Simulation summary

With PBEsol, we obtain for MgSiAs2 in Pna21 a S-wave velocity of the polycrystalline material of 2.725 km s⁻¹ and a ΘD (elastic) of 317.0 K. Experiment gives ZnS (F-43m) a band gap of 3.7 eV (zincblende, 300 K). Calculations on zinc-blende ZnS in F-43m with r2SCAN+D3(BJ) yield a theoretical band-gap energy of 2.81 eV. Calculations on ZnAl6SiN8 in Pm (-1.5% equibiaxial strain in (010)) with PBE yield a cell parameter a of 4.948 angstrom, a lattice parameter b of 6.361 angstrom, a unit-cell edge length c of 5.305 angstrom, a density of 3.654 g/cc, an avg. NN distance rNN of 1.838 angstrom and a distance from zinc to the closest atom in its first coordination shell of 2.026 angstrom. Calculations on Ge3CO8 in Cmmm with SevenNet-l3i5 (machine-learned potential) (remark: doubtful: it relaxed to a cell whose proportions differ from the given one's by over 8%) yield a cell volume per atom of 9.5 Å3/atom. Calculations on TiSi in Cmmm (+3% equibiaxial strain in (001)) with LDA yield a lowest optical-branch frequency at the BZ center (negative for an imaginary mode) of 124.9 cm^-1. With PBEsol, we obtain for ordered InP0.5As0.5 in P-4m2 an elastic constant C44 of 38.48 GPa, a Poisson's ratio (Voigt–Reuss–Hill average) of 0.291, a HV (empirical estimate) of 4.376 GPa, a longitudinal wave speed cL in a polycrystal of 4.350 km s⁻¹, a S-wave velocity of the polycrystalline material of 2.360 km s⁻¹ and a ΘD (elastic) of 262.1 K. In the lab, ZrO2 (P21/c) shows a volume of 11.74 Å³/atom (diffraction). With PBEsol, we obtain for anatase-type ZrO2 a cell volume per atom of 14.2 Å3/atom. When AlN (F-43m) is measured, the highest zone-centre phonon is 646 cm⁻¹ (film, infrared spectroscopic ellipsometry). With PBEsol, we obtain for wurtzite AlN (under uniaxial strain of +2% in the [0001] direction, other dimensions fixed) (remark: without LO-TO splitting) a highest Γ-point phonon frequency of 689 cm^-1.